DFT results

formula, space group, system, method, remark, calculated min. direct gap [eV], measured
AlGa2N3, "P3m1, trigonal", -, HSE06@PBE, -, 3.688, "AlGa2N3 (alloy, P63mc): band gap = 4.09 eV (film, photoluminescence peak)"
3C-CSi, -, uniaxially strained by +1.2% along [001], PBE0, -, 6.523, "unstrained CSi (3C, F-43m): smallest direct gap = 6.0 eV (298 K)"
AgCu3O2, "R-3m, rhombohedral", -, GW (G0W0 from PBE), -, 1.478, -
ordered In0.5Ga0.5S0.125Se0.875, "P3m1, trigonal", +1.5% (0001) biaxial strain, PBEsol, -, 0.251, -
ScInSe2Te, -, sheet, LDA, -, 1.256, -
tungstenite (S2W), "P63/mmc, hexagonal", -, GFN1-xTB (tight binding), doubtful: it relaxed to a cell whose proportions differ from the given one's by over 8%, 2.152, "smallest direct gap = 1.97 eV (roughly, as the A exciton's energy, at an unstated temperature, by spectroscopic ellipsometry, on exfoliated multilayer flakes)"
Ga5InN6, "R3, rhombohedral", -0.8% (11-20) biaxial strain, PBE, -, 1.246, -
ordered W0.5Mo0.5SSe, "P3m1, trigonal", -1.2% (0001) biaxial strain, LDA (VWN), -, 1.590, "W0.5Mo0.5SSe (alloy, P63/mmc): optical gap = 1.74 eV (nanostructure, UV-Vis absorbance)"
BiF4Rb, "R-3m, rhombohedral", -, r2SCAN, -, 5.220, -
BiSbTe3, R3m, -, GW (G0W0 from PBE), -, 0.274, -
ordered PbZr0.5Ti0.5O3, "Pmm2, orthorhombic", -, r2SCAN, -, 2.758, -
AuF6Li, "R-3, rhombohedral", -1.6% (0001) biaxial strain, PBEsol, -, 2.174, -
Al2InGaO6, P-6m2, at 6 GPa, LDA, -, 2.274, -
SnSi4Ge5, Cm, -, PBEsol, -, 0.509, -
ordered GeS0.5Se1.5, "C2, monoclinic", -, PBEsol, -, 1.644, -
B5InN6, "Cm, monoclinic", -, HSE06@PBE, -, 1.885, -